[r2SCAN meta-GGA] Ti₂Nb₃Mo₃ in No. 25, biaxially strained by -1.2% in the (010) plane: V/N = 16 Å³/atom
[DFT (PBEsol)] zirconium orthogermanate in No. 65: V/N = 11 Å³/atom [expt.: ZrGeO4 (I41/a): volume = 10.41 Å³/atom (diffraction)]
[r2SCAN meta-GGA] Zr2TiPtSi4 in Pm: a = 5.012 Å, unit-cell edge length b = 3.737 Å, lattice parameter c = 7.225 Å, mass density = 6.601 g cm⁻³, average nearest-neighbour interatomic distance = 2.509 Å, conventional-cell β = 91.38 °
[SevenNet-l3i5+D3(BJ) (machine-learned potential)] WMoS2Se2 in Pm, -4.5% biaxial strain in the (001) plane (remark: without LO-TO splitting): highest-frequency Γ mode without LO–TO splitting = 413 cm^-1
[DFT (PBEsol)] Ga4Al4As7Sb in Pm: effective mass of electrons = 0.05 mₑ
[HSE06@PBE] GaAlBN₃ in No. 8: calculated energy gap = 2.8 eV
[DFT (PBEsol)] Ti₃InN in No. 221, under an applied pressure of 1.5 GPa: a = 4.139 Å, mass density = 6.382 g cm⁻³, average nearest-neighbour interatomic distance = 2.241 Å, mean distance between the indium site and the 12 closest atoms = 2.926 Å [expt.: Ti3InN (cubic, Pm-3m) at ambient pressure: density = 6.15 g/cm³ (X-ray density); Ti3InN (perovskite, Pm-3m) at ambient pressure: a = 4.19 Å]
[PBE+D3(BJ)] Al₃B₅Sb₈ in No. 156: mass density = 5.798 g cm⁻³, average nearest-neighbour interatomic distance = 2.276 Å, a = 3.696 Å, lattice parameter c = 26.86 Å, avg. 1NN shell distance (Sb site) = 2.499 Å
[PET-OMat-S (machine-learned potential)] TiCo in No. 221, +1.5% biaxial strain parallel to (001), zero out-of-plane strain: lowest zone-center optical phonon frequency (negative if imaginary) = 203.6 cm^-1
[DFT (PBEsol)] NaLiCu₂Se₂ in No. 71: hole effective mass (harmonic mean over directions) = 0.891 mₑ
[DFT (PBEsol)] calcium titanium oxide in No. 221, cell parameters taken from PbTiO₃: calculated direct band gap = 2.237 eV [expt.: unstrained CaTiO3 (orthorhombic perovskite, Pnma): smallest direct gap = 3.5 eV (Gamma-Gamma, approximate)]
[DFT (PBE)] InGaAlAs₃ in No. 156, +1.8% shear deformation between [0001] and [112̄0]: E_strained − E_unstrained = 0.761 meV atom⁻¹, τ_shear = 0.530 GPa
[r2SCAN meta-GGA] cubic V₄GeS₈ (remark: doubtful: it includes the strain energy of another functional's geometry): ΔE_f = -1.0 eV atom⁻¹
[DFT (PBE)] RuCo₂PdSi₈ in No. 123, under an applied pressure of 4 GPa: V/N = 14 Å³/atom
[DFT (PBE)] MoNi₂Al in No. 225 (remark: without LO-TO splitting): highest-frequency Γ mode without LO–TO splitting = 295 cm^-1
[DFT (PBE)] Sr₃CdIrO₆ in No. 167, biaxially strained by +1.6% in the (0001) plane (remark: doubtful): near-Fermi-level density of states (DOS, window half-width ≈ 0.4 eV) = 0.343 states/eV per atom, spin polarization near the Fermi level = -47.16 %
[r2SCAN meta-GGA] arsenic, two-dimensional crystal: electron affinity (EA) = 3.7 eV
[r2SCAN meta-GGA] Pb3Zr2TiO9 in Pm, -0.8% biaxial strain in the (010) plane: distance from Zr to its farthest first-shell neighbor = 2.229 Å, lattice strain perpendicular to the (010) planes = 0.589 %
[DFT (PBEsol)] PbGe₇ in No. 156: mass density = 5.967 g cm⁻³, average nearest-neighbour interatomic distance = 2.491 Å, a = 4.107 Å, lattice parameter c = 13.63 Å, mean distance between the lead site and the 4 closest atoms = 2.657 Å
[PBE+U] La₄Cr₂Os₄O₁₉ in No. 23: magnetization M = 0.0 μB/atom
[r2SCAN+rVV10] TiGe₃O₈ in No. 12, +2% biaxial strain parallel to (010), zero out-of-plane strain: effective mass of electrons = 1.26 mₑ
[MACE-MPA-0 (machine-learned potential)] RbScTi₂O₆ in No. 121: lowest zone-center optical phonon frequency (negative if imaginary) = -219.6 cm^-1
[DFT (PBEsol)] TaNbC₂ in No. 123: ΔE_f = -0.7 eV atom⁻¹
[PBE+D3] Li₂MgSi₂O₆ in No. 148: effective mass of electrons = 0.45 mₑ